Calculated properties

HSE06 gives ZrGeSiO6 (space group P2) a calculated band gap E_g of 6.33 eV. LDA predicts that ordered Sn0.5Si0.5O2 (space group C2, monoclinic) (+1.6% [010] uniaxial strain, lateral dimensions fixed) has a CBM effective mass of 0.75 m0. PET-OMAD-S+D3(BJ) (machine-learned potential) predicts that ordered In0.75Ga0.25Se0.75S0.25 (space group P3m1, trigonal) ((0001) biaxial strain, ε_∥ = +1.6%, ε_⊥ = 0) has a minimum optical phonon frequency ω_min at the Γ point (imaginary modes negative) of 19.24 1/cm. PBE predicts that AlLuSc2O6 (space group R3, rhombohedral) has a cell volume per atom of 11.4 Å³ per atom. PBEsol gives ordered YIn0.5Ga0.5O3 (space group P-6m2, hexagonal) (external pressure of 8 GPa) a cell volume per atom of 12.6 Å³ per atom. r2SCAN gives PdPtTi2Si4 (space group Pm, monoclinic) (external pressure of 2.5 GPa) a lattice parameter along the a axis of 4.705 Å, a lattice constant b of 3.752 Å, a unit cell dimension c of 6.568 Å, a D_calc of 7.298 g/cm^3, a ⟨d_NN⟩ of 2.424 Å and a distance from palladium to the closest atom in its first coordination shell of 2.415 Å. LDA gives ZrGe2SiO8 (space group Cmm2, orthorhombic) a bulk modulus of 252 GPa. PBE gives ordered Ba1.5Sr0.5ZrPbO6 (space group I4mm, tetragonal) (remark: doubtful) a hole conductivity effective mass (directional harmonic mean) of 1.102 m0. HSE06@PBE predicts that PbZrBa2O6 (space group I4/m, tetragonal) (ε_biax = -0.8% in the (001) plane) has a calculated band gap E_g of 3.94 eV. HSE06@PBE predicts that orthorhombic magnesium silicon nitride (ε_[100] = -2%, uniaxial) has a calculated minimum vertical band gap of 5.872 eV. As measured, MgSiN2 (Pna21) has a smallest direct gap of 6.35 eV (film, optical transmittance). SevenNet-0 (machine-learned potential) predicts that ScRuCd2 (space group Fm-3m) has a cell volume per atom of 19.0 Å³ per atom. GW (G0W0 from PBE) predicts that ordered Ga0.75Al0.25As (space group Amm2, orthorhombic) has a calculated band gap E_g of 1.12 eV. Experimentally, Ga0.75Al0.25As (alloy, F-43m) has a band gap of 1.81 eV (film, 300 K, direct, reflectivity). HSE06@PBE gives ordered Ge0.25Si0.75 (space group P3m1, trigonal) (ε_biax = -3% in the (0001) plane) a calculated minimum vertical band gap of 1.631 eV. PET-OMat-S+D3(BJ) (machine-learned potential) predicts that NaCl-type calcium selenide (ε_[110] = +1.5%, uniaxial) has a cell volume per atom of 25.5 Å³ per atom. PBEsol gives PtFe2 (space group R32, rhombohedral) a heat of formation of -0.02 eV atom⁻¹. PET-OMAD-S (machine-learned potential) predicts that ordered RbTa0.5Nb0.5O3 (space group Fm-3m, cubic) has a polycrystalline shear modulus in the Voigt-Reuss-Hill approximation of 117.1 GPa, a Hill Young's modulus E_H of 291.1 GPa, an elastic constant C11 of 388.4 GPa, an elastic constant C12 of 89.46 GPa, an elastic constant C44 of 99.35 GPa and a Voigt-Reuss-Hill Poisson ratio ν_VRH of 0.243.